Computed values

compound; symmetry; system; theory; remark; maximum zone-center phonon frequency (no LO-TO splitting) [1/cm]; experiment
ordered Ta0.5Nb0.5C; P-6m2; -0.8% biaxial strain in the (0001) plane; SevenNet-l3i5 (machine-learned potential); without LO-TO splitting; 657; -
Zn4P2S; P4/mmm; -; PBE+D3; without LO-TO splitting; 314; -
wurtzite Si0.5Ge0.5; -; -3.6% uniaxial strain along [0001]; DFT (r2SCAN); "doubtful; without LO-TO splitting"; 433; Si0.5Ge0.5 (diamond-type random alloy, Fd-3m): highest zone-centre phonon 490 cm⁻¹ (film, 300 K, Raman scattering)
YGaAl2N4; P-42m; -; DFT (PBEsol); without LO-TO splitting; 694; -